Calculated properties

Task: estimate the PBEsol+D3(BJ)-ATM result for zirconium germanate (ZrGeO4) [I-4m2, tetragonal] ((110) plane strained biaxially by +1.5%).
Answer: volume per atom 12.5 Å³/atom
Experiment gives unstrained ZrGeO4 (I41/a) a volume of 10.41 Å³/atom (diffraction).

Task: estimate the r2SCAN+D3(BJ) result for AlGa2PAs2 [I-4m2, tetragonal].
Answer: volume per atom 21.8 Å³/atom